* tetragonal rutile vanadium dioxide, (100) surface plane, 4.6 Å thick layer: DFT-PBE work function 5.52 eV; vs observed: VO2 (P21/c): work function = 4.81 eV
* TaMo₂SnSe₆S₂ (P6̄m2): DFT (LDA) density of states within about 0.4 eV of the Fermi level 0.343 states/eV per atom, energy of mixing from TaMo2SnS8 and TaMo2SnSe8 in the P-6m2 structure 7.264 meV/atom
* ordered Hf₀.₅Zr₀.₅GeO₄ (P422), neutral Zr-on-Ge antisite defect, 24-atom simulation cell: DFT-PBEsol mean outward shift of the defect site's first shell of neighbours 0.173 Å, largest shift of a host atom 0.182 Å
* 2H-tungsten ditelluride, two-dimensional (2D) nanosheet, 1 monolayer: DFT-r2SCAN electron affinity 3.60 eV
* ordered GaAs₀.₈Sb₀.₂ (Imm2): DFT-PBE (remark: doubtful: it includes the strain energy of another functional's geometry) formation energy -0.30 eV per atom
* CuAu-ordered In₀.₅Ga₀.₅Sb (P4̄m2): DFT-PBEsol (remark: doubtful: it includes the strain energy of another functional's geometry) energy of mixing from InSb and GaSb in the F-43m structure 14.91 meV/atom
* zirconium oxysulfide (P2₁3), (001) surface plane, 8.5 Å thick layer: DFT-PBEsol ionization energy 4.87 eV
* CoNi4 (C2/m), (001) surface, 15.7 Å film: DFT-PBEsol density of states within about 0.2 eV of the Fermi level 1.444 states/eV per atom, spin polarisation near the Fermi level -76.67 %, largest spin moment on one atom 1.699 μB
* magnesium metasilicate (Pnma), (001) surface plane, 9.7 Å thick layer: DFT-PBE mean distance to the nearest neighbour 1.825 Å, distance between the film's outermost nuclei 8.980 Å, shortest distance between two atoms 1.667 Å
* TiGaSb (Fdd2): PET-OMat-S (machine-learned potential) volume 18.8 Å³ per atom
* α-cristobalite silica (P4₁2₁2), neutral H interstitial, 24-atom simulation cell: B3LYP calculated widest gap near the Fermi level 5.174 eV, calculated gap between filled and empty levels 5.174 eV, net spin moment of the cell 1 μB, largest spin moment on one atom 0.386 μB; vs observed: undoped SiO2 (amorphous, fused silica): band gap = 9.0 eV (298 K)
* Fe2CuNi (P4/mmm), (110) surface, 3.6 Å film: DFT (LDA) work function 4.57 eV
* titanium dioxide (Pnma), (010) surface plane, 3.8 Å thick layer: DFT-PBE surface energy 0.30 J/m²; vs observed: TiO2 (rutile, P42/mnm): mean surface energy = 2.2 J/m² (anhydrous surface)
* ZrTiN2 (Pm), Mo substituting for Ti (site 1 of 3), 1 in 6: DFT-PBE substitution energy 2.77 eV
* CoNiSi₂ (Pmc2₁), neutral Si vacancy (next to 2 Co, 4 Ni and 2 Si), supercell size: 32 atoms, reference: pure elements: DFT-PBEsol formation energy 3.33 eV
* CuAgCl2 (P-4m2): GFN1-xTB (tight binding) highest zone-centre vibration of the computed cell 249.6 cm⁻¹
* D022 tantalum trialuminide, Zn replacing Al (site 1 of 2), 6.67% Zn-doped: LAK density of states within about 0.4 eV of the Fermi level 0.197 states/eV per atom
* PdSe2 (Pa-3): DFT-PBE volume 20.5 Å³ per atom; vs observed: PdSe2 (Pbca): volume = 21.20 Å³/atom (diffraction)
* W₂MoCrN₄ (P3m1), neutral Cr-on-Mo antisite defect, supercell size: 32 atoms, reference: pure elements: PET-OMat-S (machine-learned potential) formation energy -0.10 eV
* ordered Na₀.₅Li₀.₅AlS₂ (P3m1), (112̄0) surface plane, 9.6 Å thick layer: DFT-PBE electron affinity 3.49 eV
* MgCd₅ (P6̄2m): PBE+D3(BJ) density of states within about 0.4 eV of the Fermi level 0.264 states/eV per atom
* CeFeCoP₂ (I4̄m2), (100) surface plane, 3.7 Å thick layer: DFT-PBE (remark: doubtful) surface energy 1.54 J/m²
* PdNiGe₂ (Pmn2₁): SevenNet-l3i5 (machine-learned potential) lowest optical phonon at the zone centre (negative if imaginary) 75.05 cm⁻¹
* MoSSe (Pm), two-dimensional (2D) nanosheet, 1 monolayer: PBE+D3(BJ) cleavage energy 0.57 J/m²
* Al₆GaBAs₈ (P3m1): PBE+D3 (remark: doubtful: the gap is so narrow that the bands may be inverted) electron effective mass 0.11 electron masses
* 3R-NbS2 (R3m), sheet, 4 layers: DFT (LDA) density of states within about 0.2 eV of the Fermi level 0.853 states/eV per atom
* LaYAl₂O₆ (R32): DFT-PBE electron effective mass 1.45 electron masses
* Sn3Ge2SiN8 (Pm), neutral Sn-on-Ge antisite (site 2 of 2), 28-atom cell: DFT-r2SCAN mean outward shift of the defect site's first shell of neighbours 0.141 Å, largest shift of a host atom 0.231 Å
* LaGa₂, film, in (112̄0) orientation,, thickness ~8 Å, Cu replacing the outermost Ga atoms: DFT-PBEsol work function 3.33 eV
* LaY2AlO6 (R3), Bi substituting for Y (site 1 of 2), 1 in 6: DFT-r2SCAN substitution energy 6.72 eV
* ordered GaSb₀.₂₅As₀.₇₅ (P3m1), neutral Ga vacancy (site 4 of 4), 32-atom simulation cell: DFT-PBEsol (remark: doubtful) net spin moment of the cell 0.173 μB, largest spin moment on one atom 0.020 μB
* Zr₂CN (R3̄m), (112̄0) surface plane, 4.9 Å thick layer: DFT-PBEsol surface energy 3.35 J/m²